1. C4H12Cl2CoN20 [P4nc], under 8 GPa: DFT (r2SCAN) frequency of the lowest Γ-point optical mode (negative values denote imaginary frequencies) 68.73 cm⁻¹
2. InGeP [P3m1], (0001) biaxial strain, ε = -1.5%: PET-OMat-S (machine-learned potential) mean atomic volume 25 Å3/atom
3. Zr2VS4Te2 [Cm], shear strain of +4.5% between the [010] and [001] directions: HSE06+D3(BJ) calculated band gap 0.0 eV
4. PbMg2SeTe2 [Cm], in the unit cell of PbCd2SeTe2: r2SCANh calculated minimum direct band gap 2.729 eV
5. C4Br2F6Te [C2/c], under 1.5 GPa: r2SCAN+D3(BJ) mean atomic volume 16 Å3/atom
6. Rh3AgCu2Al2 [Pmmm]: DFT-PBEsol mean atomic volume 13 Å3/atom
7. C4H6N4O3S2 [P-1], (100) biaxial strain, ε = -1.5%: r2SCAN+D4 mean atomic volume 10 Å3/atom [experimental value: unstrained C4H6N4O3S2 (P-1): volume = 10.81 Å³/atom (100 K, diffraction)]
8. Ti3NbSi2 [Fmm2]: DFT-PBEsol mean atomic volume 15 Å3/atom
9. YScTl2Se4 [P-1], P-1 ordered phase: PET-MAD-S 1.6 (machine-learned potential) enthalpy of formation -1.6 eV per atom
10. UPd4Sn [F-43m]: DFT (r2SCAN) (remark: doubtful) mean atomic volume 18 Å3/atom
11. Mg4ZnSe5 [R3m]: vdW-DF2 effective mass of electrons 0.17 m_0
12. Ta2HfC [P63/mmc], at 15 GPa: DFT (r2SCAN) mean atomic volume 15 Å3/atom
13. Mn3FePd2 [P4/mmm]: WC net magnetization 1.9 μB/atom
14. SrMg2NiF8 [P2/m]: MACE-MPA-0 (machine-learned potential) mean atomic volume 13 Å3/atom
15. wurtzite HgSe: DFT (r2SCAN) ρ_calc 7.808 g/cm^3, nearest-neighbor distance averaged over all atoms 2.680 Å, lattice constant a 4.378 Å, length of lattice vector c 7.163 Å, ⟨dNN⟩ (Se site, 4-fold coordination) 2.683 Å [experimental value: HgSe (zincblende, F-43m): density = 8.27 g/cm³]
16. YN2 [Fm-3m]: PET-OMat-S (machine-learned potential) (remark: doubtful: the cell is unstable against strain in DFT) stiffness matrix element C11 60.50 GPa, stiffness matrix element C12 145.1 GPa, stiffness matrix element C44 43.04 GPa
17. Mg3La3Pt2Ni [P-62m]: PET-OMat-S (machine-learned potential) frequency of the lowest Γ-point optical mode (negative values denote imaginary frequencies) 66.60 cm⁻¹
18. SnSe, ultrathin sheet, in-plane εxx = εyy = +3%: WC ionisation energy 4.6 eV
19. SrZrO3 [Pnma]: CAM-B3LYP calculated minimum direct band gap 8.597 eV
20. Cr2CuN [Pmmn]: PET-OMat-S (machine-learned potential) frequency of the lowest Γ-point optical mode (negative values denote imaginary frequencies) -33.52 cm⁻¹
21. C13H10N4Se5 [C2]: DD-RSH-CAM (remark: doubtful: the cells may differ in a second way, such as a distortion that only some of them made, so their differences needn't come from the stated change) calculated minimum direct band gap 1.966 eV
22. NiTiO3 [R32], (0001) biaxial strain, ε = -3%: DFT (r2SCAN) (remark: not the ground state) calculated band gap 1.3 eV
23. LuGaB2O6 [R-3], ε_biax = +3% in the (0001) plane, all other strains zero: DFT-PBEsol effective mass of electrons 0.55 m_0
24. CaK2I4 [C2/m]: DFT-PBEsol S-wave velocity of the polycrystalline material 1.370 km s⁻¹, Debye characteristic temperature from elastic data 131.8 K